trigonal ZrSi5C4Ge2 [P3m1]
functional: SevenNet-0 (machine-learned potential)
remark: without LO-TO splitting
highest Γ-point phonon frequency: 814 1/cm

monoclinic CuInSSe [Cc]
functional: PBE+U
directionally averaged hole effective mass (harmonic mean): 0.295 m_e

orthorhombic Re2RuPtSi2 [Pmn21], +1.6% isotropic strain within the (010) plane
functional: MACE-MPA-0 (machine-learned potential)
elastic strain energy: 3.840 meV/atom
mean in-plane stress (negative in compression): 2.639 GPa

ordered Ta0.5Nb0.5SeSI2, atomically thin sheet, in-plane uniaxial ε = +0.75%, ⊥ shortest lattice translation
functional: HSE06@PBE
E_vac − E_CBM: 3.2 eV

2H-Ag
functional: PBEsol
V/N: 17 A^3/atom
experiment: volume = 17.81 Å³/atom (diffraction)

tetragonal Sc6CdB2Sb [P4/mmm], +3.6% uniaxial strain parallel to [001]
functional: PBEsol
lattice parameter a: 4.577 Å
length of lattice vector c: 9.620 Å
D_calc: 4.330 g/cm³
avg. NN distance rNN: 2.502 Å
shortest Cd–X distance (X in the first shell): 3.237 Å
maximum first-shell Cd–neighbour separation r_max: 3.314 Å

SrBeTiPb2 [P4/nmm]
functional: PBE
remark: doubtful
density of states within about 0.2 eV of the Fermi energy: 0.659 states/eV per atom
maximum site-projected spin moment: 1.035 μB

CdI2-type HfS2, +2% strain along the [1-100] axis, no transverse cell relaxation
functional: PBE+D3(BJ)
avg. NN distance rNN: 2.544 Å
shortest Hf–X distance (X in the first shell): 2.544 Å
maximum first-shell Hf–neighbour separation r_max: 2.559 Å

hexagonal LiRh [P-6m2], -3% isotropic strain within the (0001) plane
functional: LDA
lowest zone-center optical phonon frequency (negative if imaginary): 178.1 1/cm

rock-salt SrSe, -1.2% uniaxial strain parallel to [001]
functional: PBE0
theoretical band-gap energy: 4.1 eV
experiment: unstrained SrSe (NaCl type, Fm-3m): band gap = 3.81 eV (single crystal, 2 K, indirect, X conduction band to Gamma valence band)

tetragonal Fe9PtNi2 [P4/mmm]
functional: EAM (force field)
remark: doubtful: it relaxed to a cell whose proportions differ from the given one's by over 8%
B0: 177 GPa

tetragonal Ga4NPAs2 [P-42m]
functional: PET-OMat-S (machine-learned potential)
heat of formation: -0.2 eV atom⁻¹

trigonal HgGeBi2 [P3m1]
functional: PET-MAD-S 1.6 (machine-learned potential)
stiffness matrix element C44: 7.40 GPa
νH: 0.406
polycrystalline P-wave velocity: 2.485 km s⁻¹
transverse acoustic velocity vT in polycrystalline form: 0.989 km s⁻¹
Debye characteristic temperature from elastic data: 101.1 K

orthorhombic Mn2NiPd [Pmmm], lattice parameters set to Mn2PtPd values
functional: PBEsol
density of states within about 0.4 eV of the Fermi energy: 0.602 states/eV per atom
maximum site-projected spin moment: 4.149 μB

monoclinic AgBiPBr [Pm], P = 1.5 GPa
functional: LDA
density of states within about 0.2 eV of the Fermi energy: 0.240 states/eV per atom

Ba2PbSn3O9 [P4/mmm], at 7.5 GPa
functional: r2SCAN
theoretical Eg^dir: 2.952 eV